DFT results

Within r2SCAN+D3(BJ), Hf3S5Se3Zr (space group P3m1) is found to have an a-axis lattice constant of 3.674 Å, a length of lattice vector c of 23.95 Å, a density ρ of 6.072 g/cm^3 and an avg. NN distance r_NN of 2.584 Å.
Pb2SSnSrTe3 (space group Pm) (under uniaxial strain of -1% in the [100] direction) was studied in r2SCAN, where its directionally averaged hole effective mass (harmonic mean) equals 0.150 mₑ, its strain energy equals 0.362 meV per atom and its axial stress under uniaxial loading (tensile positive) equals -0.326 GPa.
Zr2MoAu (space group P4/mmm) was studied in vdW-DF3-opt2, where its DOS near E_F (about ±0.2 eV) equals 0.754 states/eV per atom and its mean Fermi speed equals 4.062 10⁵ m/s.
Within PBEsol, CCl6TeZn6 (space group P4/mmm) is found to have a DOS near E_F (about ±0.4 eV) of 0.191 states/eV per atom.
Within r2SCAN-L, CrB-type NbB (space group Cmcm) is found to have a DOS near E_F (about ±0.2 eV) of 0.245 states/eV per atom and a mean Fermi speed of 5.756 10⁵ m/s.
Within SOGGA, Ta5Sn intermetallic (space group Cmmm) is found to have a V/N of 18.0 Å³/atom.
Within rVV10+U, LaMnO6Sb (space group P312) (+1% isotropic strain within the (0001) plane) is found to have a maximum local spin moment of 2.956 μB, a strain energy of 2.130 meV per atom and an average in-plane normal stress (+ tensile, − compressive) of 2.477 GPa.
Measurements on unstrained AgGaS2 (I-42d) find a volume of 21.30 Å³/atom (diffraction). Within r2SCAN, chalcopyrite AgGaS2 (space group I-42d) (+1.2% biaxial strain in the (100) plane) is found to have a V/N of 21.7 Å³/atom.
CoPdO3 (space group R3c) was studied in PET-OMAD-S (machine-learned potential), where its G_Hill equals 70.96 GPa, its VRH Young's modulus equals 193.2 GPa, its elastic stiffness constant C11 equals 339.8 GPa, its elastic stiffness constant C12 equals 201.0 GPa, its elastic stiffness constant C13 equals 180.0 GPa and its elastic stiffness constant C33 equals 296.7 GPa.
Br3Ca2Cl4Cs4I (space group Amm2) was studied in HSE06, where its distance from Cl to its farthest first-shell neighbor equals 2.734 Å.
As3Mn4Ru8Sb (space group Pm-3m) was studied in PBEsol, where its computed energy gap equals 0.00 eV.
Within GW (G₀W₀@HSE06), C10H6O6 (space group C2/c) (at p = 1 GPa) is found to have a computed energy gap of 4.92 eV.
RbAgHgS2 (space group I-4m2) was studied in PET-OMAD-S (machine-learned potential), where its softest optical mode frequency at q = 0 (negative if unstable) equals 39.85 cm^-1.
Ca3CuN2O (space group P4/mmm) (under uniaxial strain of +1% in the [001] direction) was studied in LDA, where its DOS near E_F (about ±0.2 eV) equals 0.491 states/eV per atom, its strain energy equals 1.092 meV per atom and its axial stress under uniaxial loading (tensile positive) equals 2.404 GPa.
Co4PtMn3 intermetallic (space group R3m) was studied in r2SCAN, where its DOS near E_F (about ±0.2 eV) equals 0.645 states/eV per atom, its degree of spin polarisation around E_F equals -51.33 % and its maximum local spin moment equals 3.778 μB.
Nb3Mn intermetallic (space group P4/nmm) was studied in HSE06 (remark: not the ground state), where its DOS near E_F (about ±0.2 eV) equals 0.875 states/eV per atom, its degree of spin polarisation around E_F equals -9.07 % and its maximum local spin moment equals 4.138 μB.
FeCo4Pd8 intermetallic (space group C2/m) (at p = 8 GPa) was studied in r2SCAN (remark: doubtful: the average over energy may be far from the value at the Fermi level itself, and can even change the other way), where its DOS near E_F (about ±0.4 eV) equals 0.705 states/eV per atom.
Within HSE06, Cd3BeS4 (space group R-3m) is found to have a computed minimum vertical band gap of 1.392 eV.
Within r2SCAN, K2SiAsP (space group Ima2) is found to have a m_e* of 0.78 mₑ.
Within B3LYP, Li2HSbS4 (space group P1) is found to have a computed energy gap of 3.43 eV.
Within evGW0@r2SCAN, cyclododecasulfur (S) ((010) in-plane biaxial strain of +2.4%, no out-of-plane cell relaxation) is found to have a computed minimum vertical band gap of 4.142 eV.
BaSrSnO4 (barium strontium tin oxide) (space group Cmcm) was studied in HSE06, where its V/N equals 15.6 Å³/atom.
As measured, Ti3Cu (P4/mmm) has a volume of 15.53 Å³/atom (diffraction). Ti3Cu (space group Pm-3m) was studied in optB88-vdW, where its V/N equals 15.5 Å³/atom.
Within r2SCAN, Hf2CoN2 (space group I4/mmm) (remark: doubtful) is found to have a maximum local spin moment of 1.043 μB.
Hf2Zr2TiO10 (space group R3m) was studied in PBEsol, where its V/N equals 10.4 Å³/atom.
Al2SSe2 (space group I41md) (under uniaxial strain of -3.6% in the [110] direction) was studied in PBE0, where its computed minimum vertical band gap equals 4.284 eV.
Within PBEsol, Sr2FeO3H (space group Immm) (remark: doubtful) is found to have a V/N of 12.0 Å³/atom.
Within M06-SX, Cr3Ge (chromium germanide) (space group Pm-3n) is found to have a DOS near E_F (about ±0.2 eV) of 0.400 states/eV per atom.
Ba5SrLa2In8 intermetallic (space group I4/mmm) ((100) in-plane biaxial strain of +2%, no out-of-plane cell relaxation) was studied in PET-OMat-S (machine-learned potential), where its strain energy equals 6.379 meV per atom and its average in-plane normal stress (+ tensile, − compressive) equals 1.346 GPa.
Within r2SCAN, K2AgCl (potassium silver chloride) (space group Cmcm) is found to have a formation energy from the elements of -1.05 eV/atom.
Bi2O2Te (space group I4/mmm) (+3% shear deformation between [100] and [001]) was studied in MACE-MPA-0 (machine-learned potential), where its strain energy equals 1.392 meV per atom and its tangential stress equals 0.699 GPa.
Within PET-MAD-S 1.6 (machine-learned potential), As2Bi3Ga5 (space group I-4m2) is found to have a formation energy from the elements of -0.15 eV/atom.